DFT results

When tetragonal KIn2CP [P4mm] is calculated with DFT-PBEsol, the atomic volume is 25.0 A^3/atom.
We ran DFT-PBEsol on trigonal LiInB2C2 [P-3m1] and found that its atomic volume is 9.9 A^3/atom.
We ran DFT (r2SCAN) on EuGe2-type strontium digermanide and found that its atomic volume is 25.4 A^3/atom. Experiment gives it a volume of 25.11 Å³/atom (diffraction).
We ran DFT-PBEsol on rhombohedral ScTiH4 [R-3m] and found that its atomic volume is 7.8 A^3/atom.